C8H8I2 (P21/c): calculated and measured properties

### Volume
| source | value | notes |
|---|---|---|
| r2SCAN+rVV10 | 12.59 Å³/atom | calculated |
| expt. | 12.92 Å³/atom | 89 K, diffraction |